* hexagonal MoSSe in P-6m2, chlorine incorporated on the selenium sublattice, 1/8 substitution: HSE03 theoretical widest band gap in the vicinity of the Fermi level 0.872 eV, theoretical highest occupied to lowest unoccupied eigenvalue gap 0.000 eV, net spin magnetic moment per cell 1 μB, maximum atom-resolved spin moment 0.190 μB [lab value: MoSSe (P3m1): optical gap = 1.68 eV (film, 1 layer, photoluminescence)]
* orthorhombic BaTiO3 in Cmm2, +2.4% biaxial strain in the (110) plane: PBE theoretical widest band gap in the vicinity of the Fermi level 1.791 eV, theoretical highest occupied to lowest unoccupied eigenvalue gap 1.791 eV [lab value: unstrained BaTiO3 (tetragonal perovskite): band gap = 3.2 eV (approximate value)]
* tetragonal Si2GeSn in P-4m2: B3LYP theoretical widest band gap in the vicinity of the Fermi level 1.092 eV, theoretical highest occupied to lowest unoccupied eigenvalue gap 1.092 eV
* trigonal CdHgZnS3 in P3m1, at a (0001) biaxial strain of +2%, indices referred to the ordered structure's axes: HSE06@PBE theoretical widest band gap in the vicinity of the Fermi level 1.364 eV, theoretical highest occupied to lowest unoccupied eigenvalue gap 1.364 eV
* rhombohedral Cs3RbBr2I2 in R-3m, tellurium incorporated on the iodine sublattice, 1/8 substitution: PBE theoretical widest band gap in the vicinity of the Fermi level 2.788 eV, theoretical highest occupied to lowest unoccupied eigenvalue gap 0.000 eV
* tetragonal W3MoO12 in P4: HSEsol theoretical widest band gap in the vicinity of the Fermi level 1.780 eV, theoretical highest occupied to lowest unoccupied eigenvalue gap 1.780 eV
* rhombohedral AlGaMgO4 in R3m, neutral lithium interstitial, 28-atom supercell: PBEsol theoretical widest band gap in the vicinity of the Fermi level 2.663 eV, theoretical highest occupied to lowest unoccupied eigenvalue gap 0.000 eV
* monoclinic Sb6SSe4Te4 in Cm, neutral antimony vacancy (site 1 of 4), 30-atom supercell: r2SCAN+D3(BJ) theoretical widest band gap in the vicinity of the Fermi level 0.313 eV, theoretical highest occupied to lowest unoccupied eigenvalue gap 0.000 eV
* B2TaNbO8 in I-4m2, W substituting for Ta, 1 in 4: HSE06@PBE theoretical widest band gap in the vicinity of the Fermi level 2.950 eV, theoretical highest occupied to lowest unoccupied eigenvalue gap 1.839 eV, net spin magnetic moment per cell 1 μB, maximum atom-resolved spin moment 0.604 μB
* rhombohedral Zn3InAlO6 in R3m, neutral oxygen vacancy (site 4 of 6), 33-atom supercell: r²SCAN theoretical widest band gap in the vicinity of the Fermi level 0.588 eV, theoretical highest occupied to lowest unoccupied eigenvalue gap 0.520 eV
* monoclinic Mg3CdZn4S8 in Pm, aluminum incorporated on the zinc sublattice (site 3 of 4), Al doping level: 25%: PBEsol+D3 theoretical widest band gap in the vicinity of the Fermi level 1.853 eV, theoretical highest occupied to lowest unoccupied eigenvalue gap 0.000 eV
* hexagonal LaYH6O6 in P-6: mBJ theoretical widest band gap in the vicinity of the Fermi level 5.036 eV, theoretical highest occupied to lowest unoccupied eigenvalue gap 5.036 eV